First-principles data

We ran DFT-HSE06 on Lu2IrNi3 in R-3m (remark: without LO-TO splitting) and found that its highest-frequency Γ mode without LO–TO splitting is 283 cm⁻¹.
When hexagonal tantalum disilicide (pressurized to 10 GPa) is calculated with SevenNet-0 (machine-learned potential) (remark: without LO-TO splitting), the highest-frequency Γ mode without LO–TO splitting is 397 cm⁻¹.
We ran SevenNet-l3i5 (machine-learned potential) on Y3Co2Ga in P4/mmm (-1.5% (001) biaxial strain) (remark: without LO-TO splitting) and found that its highest-frequency Γ mode without LO–TO splitting is 190 cm⁻¹.
We ran AM05 on InGeSb2 in R-3m (lattice parameters set to InSnSb2 values) (remark: without LO-TO splitting) and found that its highest-frequency Γ mode without LO–TO splitting is 115 cm⁻¹.
When cubic trisilicon tetranitride (under uniaxial strain of +2.4% in the [001] direction) is calculated with DFT-r2SCAN (remark: without LO-TO splitting), the highest-frequency Γ mode without LO–TO splitting is 966 cm⁻¹. In the lab, unstrained Si3N4 (P63/m) shows a highest zone-centre phonon of 1047 cm⁻¹ (Raman).
We ran DFT (LDA) on PbCl2-type tin(II) chloride (remark: without LO-TO splitting) and found that its highest-frequency Γ mode without LO–TO splitting is 241 cm⁻¹.
We ran DFT (LDA) on PbCdSn2Se4 in P2/m (-0.8% (001) biaxial strain) (remark: without LO-TO splitting) and found that its highest-frequency Γ mode without LO–TO splitting is 155 cm⁻¹.
When AuMg2AlTe4 in I-42m (at 1.5 GPa) is calculated with DFT-r2SCAN (remark: without LO-TO splitting), the highest-frequency Γ mode without LO–TO splitting is 318 cm⁻¹.
We ran DFT-PBEsol on BSi2As in I-42d ((100) plane strained biaxially by +1%, remaining dimensions unchanged) (remark: without LO-TO splitting) and found that its highest-frequency Γ mode without LO–TO splitting is 723 cm⁻¹.
We ran DFT-r2SCAN on InGa3N3As in Cm (+1% (010) biaxial strain) (remark: without LO-TO splitting) and found that its highest-frequency Γ mode without LO–TO splitting is 598 cm⁻¹.
We ran MACE-MPA-0 (machine-learned potential) on aluminium tantalate (AlTaO4) in Cmmm (remark: without LO-TO splitting) and found that its highest-frequency Γ mode without LO–TO splitting is 800 cm⁻¹.
When In4P2BiSb in P3m1 is calculated with DFT (LDA) (remark: without LO-TO splitting), the highest-frequency Γ mode without LO–TO splitting is 314 cm⁻¹.
We ran DFT (LDA) on ScAlO3 in Pm-3m (remark: without LO-TO splitting) and found that its highest-frequency Γ mode without LO–TO splitting is 906 cm⁻¹.
We ran PET-MAD-S 1.6 (machine-learned potential) on CsRbSeF6 in P3m1 (remark: without LO-TO splitting) and found that its highest-frequency Γ mode without LO–TO splitting is 522 cm⁻¹.
When WPt2 in I4/mmm (lattice parameters set to TaPt2 values) is calculated with DFT-PBEsol (remark: without LO-TO splitting), the highest-frequency Γ mode without LO–TO splitting is 159 cm⁻¹.
When sodium hexafluorobismuthate (NaBiF6) in P312 is calculated with DFT-r2SCAN (remark: without LO-TO splitting), the highest-frequency Γ mode without LO–TO splitting is 561 cm⁻¹.